Computed values

1. cubic Heusler Mn₃Ga, at 6 GPa: HSE06 hybrid DFT net moment 1.0 μB/atom; vs experiment: Mn3Ga (cubic D0_3, Fm-3m): saturation moment per atom = 0.133 μB (film, 300 K, on V-buffered MgO, possible atomic disorder)
2. Hf2NbSe2Te4 (P3m1), +4.5% biaxial strain in the (0001) plane, other dimensions held: r2SCAN+D3(BJ) density of states within about 0.2 eV of the Fermi level 0.386 states/eV per atom, energy relative to the unstrained cell 35.95 meV/atom, mean in-plane stress, positive in tension 4.480 GPa
3. Mg₂SnS₄ (I4̄2m): DFT (PBEsol) elastic Debye temperature 234.2 K
4. C8H8N2O2 (C2/c), at 3 GPa: HSE06+D3 lattice constant a 9.343 Å, lattice constant b 10.43 Å, lattice constant c 7.427 Å, density 1.705 g/cm³, mean distance to the nearest neighbour 1.113 Å; vs experiment: C8H8N2O2 (C2/c): a = 10.186, b = 11.051, c = 7.654 Å (133 K, on the paper's own axes)
5. ordered Cd₀.₅Zn₀.₅Te (Pna2₁), -1.2% uniaxial strain along [001]: HSE06 hybrid DFT calculated band gap 1.9 eV
6. ordered Al₀.₅In₀.₅P₀.₂₅As₀.₂₅Sb₀.₅ (Amm2): MACE-MPA-0 (machine-learned potential) volume 29 Å³/atom
7. ordered YGa₂Sc₀.₅Al₀.₅N₄ (Amm2): HSE06 hybrid DFT calculated smallest direct gap 3.058 eV, median energy of the optical transitions 7.317 eV
8. Ga₂Al₂N₃Sb (Cm): PET-OMAD-S (machine-learned potential) volume 16 Å³/atom
9. Y₂InGaAl₃P₇ (Cm): HSE06 hybrid DFT calculated smallest direct gap 2.022 eV
10. BeNa2F4 (I-42m): r2SCAN+D3(BJ) (remark: doubtful: it includes the strain energy of another functional's geometry) energy of formation -3.1 eV/atom
11. Mn₂Fe₃Co₂Ni₃ (P4/mmm): PET-OMat-S (machine-learned potential) bulk modulus 120 GPa
12. ScCuAlSn (Pmmm): HSE06 hybrid DFT transverse speed of sound in a polycrystal 3.107 km/s, elastic Debye temperature 391.0 K